{"compound": "ClKMoO₅P", "space_group": "P4/nmm", "method": "r²SCAN+D3(BJ)-ATM", "remark": "doubtful: the result may have an error that comes from the set-up or the analysis", "maximum site-projected spin moment [Bohr magnetons]": 0.496, "experiment": "ClKMoO5P (C2/m): ordered moment 0.54 μB (for Mo, 1.5 K, neutron powder diffraction)"}
{"compound": "LaPSeSr", "space_group": "R3m", "system": "neutral P vacancy (VP), simulation box of 28 atoms", "method": "vdW-DF-cx", "remark": "doubtful", "maximum site-projected spin moment [Bohr magnetons]": 0.088}
{"compound": "chalcopyrite-type CuN₂P", "system": "Mo-for-P substitution (MoP), 10% Mo doping", "method": "DFT-PBEsol", "remark": "doubtful: differences from other cells or methods may come from unequal k-meshes, smearings or other settings", "maximum site-projected spin moment [Bohr magnetons]": 0.500}
{"compound": "Cs₄O₄Rh", "space_group": "C2/m", "system": "(010) slab, 13.2 Å thick film", "method": "DFT-r2SCAN", "maximum site-projected spin moment [Bohr magnetons]": 1.448}
{"compound": "Ca₂MnO₇V", "space_group": "Cm", "method": "DFT-PBEsol", "maximum site-projected spin moment [Bohr magnetons]": 1.391}
{"compound": "F₈NiY₂", "space_group": "C2/m", "system": "(001) slab, 8.6 Å thick film", "method": "DFT-HSE06", "maximum site-projected spin moment [Bohr magnetons]": 1.796}
{"compound": "monoclinic gadolinia", "space_group": "C2/m", "method": "DFT-r2SCAN", "maximum site-projected spin moment [Bohr magnetons]": 6.917}
{"compound": "Al₄Bi₂O₉", "space_group": "Pbam", "system": "Cr-for-Bi substitution (CrBi), 1 out of 4", "method": "DFT-r2SCAN", "remark": "doubtful: two programs disagree under PBEsol", "maximum site-projected spin moment [Bohr magnetons]": 2.447}
{"compound": "double perovskite La₂NiO₆Pt", "system": "(010) slab, 8.5 Å thick film", "method": "DFT-HSE06", "maximum site-projected spin moment [Bohr magnetons]": 1.651}
{"compound": "Cs₂NiRh₂S₄", "space_group": "Fmmm", "system": "(110) slab, 10.1 Å thick film", "method": "DFT-PBEsol", "maximum site-projected spin moment [Bohr magnetons]": 0.000}
{"compound": "Fe3Co2Ni", "space_group": "P3m1", "system": "(11-20) surface, 4.9 Å film", "method": "DFT-HSE06", "remark": "not the ground state", "maximum site-projected spin moment [Bohr magnetons]": 3.294}
{"compound": "Mn2HfWO8", "space_group": "Cmmm", "system": "(010) surface, 10.5 Å film", "method": "DFT-PBEsol", "remark": "not the ground state", "maximum site-projected spin moment [Bohr magnetons]": 3.324}